DFT results

formula & space group & system & theory & remark & result & observed \\
\hline
B2NAs & P-4m2, no. 115 & -0.8% [001] uniaxial strain & r2SCAN & - & strain energy 0.845 meV atom⁻¹; σ (uniaxial, tension positive) -3.349 GPa & - \\
NiAs-type AlP & P63/mmc, no. 194 & - & TM & - & theoretical band gap 0.00 eV & AlP (F-43m): band gap 2.45 eV (300 K) \\
NaGaS2 & I4/mcm, no. 140 & - & PET-OMat-S (machine-learned potential) & - & single-crystal elastic constant C44 4.11 GPa; frequency of the highest optical mode at Γ in the computed cell 367.9 cm^-1; Poisson's ratio (Hill) 0.320 & - \\
SrI2 & R-3m & - & r2SCAN+D3(BJ) & without LO-TO splitting & highest Γ-point phonon frequency 135 cm^-1 & - \\
In2Al2PAs3 & P-4m2, no. 115 & +2% (110) biaxial strain & HLE17 & - & theoretical band gap 0.92 eV & - \\
ordered Cd0.6Zn0.4Te & I-4m2, no. 119 & - & TASK & - & theoretical smallest direct gap 2.061 eV & Cd0.6Zn0.4Te (alloy, F-43m): band gap 1.84 eV (film, 4.5 K, exciton photoluminescence plus binding energy) \\
V4Cr & R-3m, no. 166 & under 12 GPa & rev-vdW-DF2 & - & near-Fermi-level density of states (DOS, window half-width ≈ 0.2 eV) 1.308 states/eV per atom & - \\
Ti2V2CN & Imm2, no. 44 & - & SG4 & - & cell volume per atom 11.8 Å3/atom & - \\
MgZn3Se3Te & Cm, no. 8 & - & MACE-MPA-0 (machine-learned potential) & - & bulk modulus 47 GPa & - \\
WMo8 & I4/mmm, no. 139 & +2.4% (100) biaxial strain & PBEsol & - & near-Fermi-level density of states (DOS, window half-width ≈ 0.2 eV) 0.627 states/eV per atom; strain energy 29.49 meV atom⁻¹; half-trace of the in-plane stress tensor (compression negative) 12.35 GPa & - \\
AlB2-type HfB2 & - & +2% [1-100] uniaxial strain & PBEsol & - & cell volume per atom 9.9 Å3/atom & unstrained HfB2 (P6/mmm): volume 9.90 Å³/atom (diffraction) \\
Sr4PBiO & I4mm & - & r2SCAN+D3(BJ) & doubtful: it includes the strain energy of another functional's geometry & E_form -1.78 eV atom⁻¹ & - \\
Cu4SiGeS6 & Cm, no. 8 & at the lattice parameters of Cu4SiGeSe6 & HSE06 & - & theoretical smallest direct gap 0.369 eV & - \\
LiZnSBr & P3m1, no. 156 & at the lattice parameters of LiCdSBr & MN12-SX & - & theoretical smallest direct gap 2.753 eV & - \\
ordered Al2Se1.5S1.5 & Cm, no. 8 & -0.5% [001] uniaxial strain & PET-OMAD-S+D3(BJ) (machine-learned potential) & - & cell volume per atom 19.9 Å3/atom & - \\
D019 MoIr3 & - & - & PBEsol & without LO-TO splitting & highest Γ-point phonon frequency 225 cm^-1 & - \\